DFT results

formula; space group; case; method; remark; result; lab value
C2V; #191; on the lattice of VB2; DFT (r2SCAN); -; net magnetic moment 0.29 μB/atom; -
CoGeW; #189; -; PET-OMat-S (machine-learned potential); -; "elastic constant C44 107.0 GPa; Poisson's ratio (Hill average) 0.318; longitudinal speed of sound in a polycrystal 5.228 km/s; transverse speed of sound in a polycrystal 2.700 km/s; elastic Debye temperature 377.8 K"; -
SnGeSe2; -; sheet, +1.6% uniaxial strain in its plane, at right angles to a shortest lattice vector; DFT (PBE); doubtful: the k-points may have missed a band edge, or a crossing of bands; computed band gap 1.05 eV; -
B6Co21Ge2; #225; -; DFT (PBE); -; formation energy -0.21 eV/atom; -
Ti4S7Se; P3m1; -; r2SCAN+D3(BJ); -; formation energy -1.54 eV/atom; -
CoRuSi4; #166; -; DFT (PBEsol); -; volume 13.6 Å³/atom; -
GaIn3N4; #215; -; hybrid DFT (HSE06); -; computed smallest direct gap 1.001 eV; -
LaLuO3; R-3c; at 4 GPa; HSE06@PBE; -; computed smallest direct gap 6.334 eV; LaLuO3 (Pnma): optical gap = 5.6 eV (at an unstated temperature, on a single crystal)
WHfS4; P-6m2; -0.8% biaxial strain in the (0001) plane; rev-vdW-DF2; -; computed band gap 0.00 eV; -
BrKNi2P; #107; at 4 GPa; DFT (PBE); -; "lattice constant a 3.607 Å; lattice constant c 14.50 Å; density 4.707 g/cm³; mean distance to the nearest neighbour 2.499 Å; shortest distance from Ni to its first shell of neighbours 2.175 Å; longest distance from Ni to its first shell of neighbours 2.175 Å"; -
VNbSe4; Cmmm; -; DFT (PBEsol); -; formation energy -0.62 eV/atom; -
Ba2BiO6Ta; #123; at 4 GPa; DFT-LDA; -; volume 14.9 Å³/atom; -
AuAg7; Pmm2; -; MACE-MPA-0 (machine-learned potential); -; bulk modulus 84 GPa; -
InLiSe; #12; at 4 GPa; DFT (PBE); -; density of states within about 0.4 eV of the Fermi level 0.148 states/eV per atom; -
Ce3Ga; #221; at 0.5 GPa; DFT (PBE); -; computed band gap 0.00 eV; -
monoclinic HfO2; P21/c; +1% biaxial strain in the (010) plane, other dimensions held; HSE06@PBE; -; computed smallest direct gap 5.937 eV; unstrained HfO2 (monoclinic, P21/c): smallest direct gap = 5.61 eV (powder, 300 K, diffuse reflectance)